First-principles data

MgGeAs2 (space group I-42d), (110) surface, 10.6 Å film | DFT (LDA) | IP 5.3 eV
ordered In0.5Al0.5N, (11-20) film, about 8 Å thick (on the ordered crystal's own axes) | hybrid DFT (HSE06) | IP 6.0 eV
orthorhombic cesium lead bromide(010), 9.3 Å film | PW91 | IP 6.0 eV [measured: CsPbBr3 (orthorhombic perovskite, Pnma): ionisation energy = 5.61 eV (film, UPS)]
BiSbTe3 (space group #12), sheet, 2 layers | PBEsol+D3 | IP 4.7 eV
SnSb2Te4 (space group R-3m), sheet, 1 layer | DFT (r2SCAN) | IP 4.9 eV
Hf3TiS8 (space group P2/m), sheet, 1 layer | rev-vdW-DF2 | IP 6.3 eV
In5Sb4Bi(11-20) (space group #160), 4.6 Å film | DFT-PBEsol | IP 4.7 eV
rutile (titanium dioxide), (100) surface, 11.6 Å film | WC | IP 7.5 eV [measured: TiO2 (P42/mnm): ionisation energy = 7.36 eV (single crystal, (001) face, photoelectron spectroscopy)]
Mg2PCl(11-20) (space group #187), 11.2 Å film | DFT-PBE | IP 4.9 eV
GaAlAs2 (space group Cm), (010) surface, 8.0 Å film | DFT-PBEsol | IP 5.2 eV
Ga2AlP3(100) (space group #44), 3.9 Å film | DFT-PBEsol | IP 5.7 eV
InSbSTe2 (space group R3m), sheet, 2 layers | PBE+D3(BJ) (remark: doubtful) | IP 5.8 eV